Calculated properties

Within MACE-MPA-0 (machine-learned potential), W3Mo5N8 (P-6m2, hexagonal) is found to have an average volume per atom of 9.9 Å³ per atom.

Hf4Zr2NbN7 (C2/m) (+3% uniaxial strain along [001], other dimensions held) was studied in DFT-PBE, where its average distance from each atom to its closest neighbor equals 2.250 angstrom, its smallest first-neighbour distance of zirconium equals 2.278 angstrom and its first-shell Zr bond distance (max.) equals 2.387 angstrom.

Within DFT-PBE, spinel tricobalt tetrasulfide (-1.5% biaxial strain in the (110) plane) is found to have an average volume per atom of 14.1 Å³ per atom. Measurements on unstrained Co3S4 (Fd-3m) find a volume of 14.84 Å³/atom (diffraction).

Within DFT-PBE, tetragonal dimanganese antimonide (P4/nmm, tetragonal) (-1.5% uniaxial strain along [001]) is found to have an average volume per atom of 16.3 Å³ per atom. Measurements on unstrained Mn2Sb (P4/nmm) find a volume of 18.17 Å³/atom (diffraction).

Within PBE+U, Li3WCo4O8 (C2/m, monoclinic) is found to have an average volume per atom of 9.8 Å³ per atom.

An isolated sheet of MoReS4 (+1.5% biaxial strain in its plane) was studied in DFT (r2SCAN), where its vacuum work function equals 4.58 eV.

Within PBE+D3(BJ), AlPNAs (P-6m2, hexagonal) is found to have a density of states within about 0.2 eV of the Fermi energy of 0.647 states/eV per atom and a mean magnitude of the group velocity on the Fermi surface of 3.959 10⁵ m/s.

LiCu2 (P-3m1, trigonal) was studied in DFT-PBEsol, where its lowest q = 0 optical phonon frequency ν_opt (minus sign if imaginary) equals 87.66 1/cm.

gallium antimonide (on the lattice of InSb) was studied in DFT (r2SCAN) (remark: without LO-TO splitting), where its highest phonon wavenumber at q = 0 (without LO–TO splitting) equals 170 1/cm. When unstrained GaSb (zinc blende, F-43m) is measured, the highest zone-centre phonon is 225.6 cm⁻¹ (Raman scattering).

Within PBE+U, PtFeRu2O6 (Cmmm, orthorhombic) is found to have a cell length a of 7.289 angstrom, a unit cell dimension b of 10.09 angstrom and a cell length c of 3.143 angstrom.

GeSi2O6 (C2, monoclinic) (-1% uniaxial strain along [001]) was studied in DFT-PBE (remark: without LO-TO splitting), where its highest phonon wavenumber at q = 0 (without LO–TO splitting) equals 1083 1/cm.

MnNiP (P-62m, hexagonal) was studied in DFT (LDA), where its density of states within about 0.2 eV of the Fermi energy equals 0.672 states/eV per atom, its degree of spin polarisation around EF equals -49.44 % and its maximum local spin moment equals 2.629 Bohr magnetons.

Al5In3P2N2Sb4 (Cm, monoclinic) was studied in PET-OMat-S (machine-learned potential), where its arithmetic mean of the Voigt and Reuss shear moduli equals 22.34 GPa and its Young's modulus (Voigt–Reuss–Hill average) equals 59.78 GPa.

BaCaHf2O6 (P4/mmm, tetragonal) was studied in DFT-PBE, where its arithmetic mean of the Voigt and Reuss shear moduli equals 91.26 GPa, its Young's modulus (Voigt–Reuss–Hill average) equals 230.4 GPa, its elastic stiffness constant C11 equals 328.4 GPa, its elastic stiffness constant C12 equals 82.97 GPa and its elastic stiffness constant C13 equals 75.60 GPa.

Within DFT (r2SCAN), Pb3Hg2Se5 (C2/m, monoclinic) is found to have an average distance from the Se site to its 6 nearest neighbors of 3.008 angstrom.

HfSnS4 (P-3m1, trigonal) (-1.6% uniaxial strain along [11-20]) was studied in HSE06@PBE, where its calculated smallest direct gap equals 2.510 eV.

Within SevenNet-l3i5 (machine-learned potential), Sr3FeWO7 (I4mm, tetragonal) is found to have an average volume per atom of 14.3 Å³ per atom.

Ba2SnPbO6 (Fm-3m, cubic) (-1.6% biaxial strain in the (110) plane) was studied in DFT-PBEsol, where its density ρ equals 7.973 g cm⁻³, its average distance from each atom to its closest neighbor equals 2.222 angstrom, its smallest first-neighbour distance of oxygen equals 2.025 angstrom, its first-shell O bond distance (max.) equals 2.142 angstrom and its (110) out-of-plane strain equals 1.106 %.

BaSrZr2O6 (Pmm2, orthorhombic) was studied in vdW-DF-cx (remark: doubtful), where its average volume per atom equals 14.5 Å³ per atom.

SbNbO4 (P2_1/c, monoclinic) (started as P-1) was studied in DFT (r2SCAN), where its εs equals 29.5.

Within DFT-PBEsol, InAgO (C2/c, monoclinic) is found to have a density ρ of 6.976 g cm⁻³, an average distance from each atom to its closest neighbor of 2.156 angstrom, a cell length a of 6.244 angstrom, a unit cell dimension b of 7.827 angstrom, a cell length c of 9.305 angstrom and a cell angle beta (conventional cell) of 91.81 degrees.

Within DFT (LDA), InGaCl2Br2 (C2/m) (-2% biaxial strain in the (100) plane) is found to have an energy difference ΔE with respect to the unstrained lattice of 4.059 meV per atom and a mean biaxial stress (tension positive) of -1.355 GPa.

SrCdO2 (R-3m, rhombohedral) was studied in DFT-PBE, where its arithmetic mean of the Voigt and Reuss shear moduli equals 31.62 GPa, its Young's modulus (Voigt–Reuss–Hill average) equals 85.65 GPa, its elastic stiffness constant C11 equals 157.3 GPa, its elastic stiffness constant C12 equals 82.97 GPa and its elastic stiffness constant C13 equals 62.86 GPa.

MnFePt6 (P4/mmm, tetragonal) was studied in DFT-PBE, where its average volume per atom equals 15.0 Å³ per atom.

Within DFT-PBEsol, lithium hydroxide (R3m, rhombohedral) (-4.5% uniaxial strain along [0001], other dimensions held) (remark: doubtful) is found to have a smallest first-neighbour distance of oxygen of 0.983 angstrom and a first-shell O bond distance (max.) of 0.983 angstrom.

Within GFN1-xTB (tight binding), Pb3Se2Te (C2/c, monoclinic) (-2.4% biaxial strain in the (100) plane) is found to have an average volume per atom of 26.9 Å³ per atom.

NbReB4 (P-6m2) was studied in SevenNet-l3i5 (machine-learned potential) (remark: without LO-TO splitting), where its highest phonon wavenumber at q = 0 (without LO–TO splitting) equals 956 1/cm.

Within HSE06@PBE, MgZnCl4 (P-4m2, tetragonal) (-2% uniaxial strain along [110]) is found to have a calculated bandgap energy of 5.64 eV.

Within DFT-PBEsol, W2MoO9 (Cmmm, orthorhombic) (+3.6% biaxial strain in the (001) plane, other dimensions held) (remark: doubtful) is found to have an energy difference ΔE with respect to the unstrained lattice of 51.06 meV per atom.

Within DFT-PBE, In2Ga2AlAs5 (R3m, rhombohedral) (+2% uniaxial strain along [1-100]) is found to have an energy difference ΔE with respect to the unstrained lattice of 2.598 meV per atom and a stress along the uniaxial loading direction (positive for tension) of 1.647 GPa.

Within DFT-PBEsol, FePtPdNi (Pmmm) (-2.4% biaxial strain in the (100) plane) is found to have a net spin moment of 1.13 μ_B/atom.

cubic PbZrO3 (Pm-3m) was studied in DFT-PBEsol, where its bulk elastic modulus equals 170 GPa. When PbZrO3 (orthorhombic (I), Pbam) is measured, the bulk modulus is 154 GPa (K0' fixed at 4, Birch-Murnaghan fit, X-ray diffraction).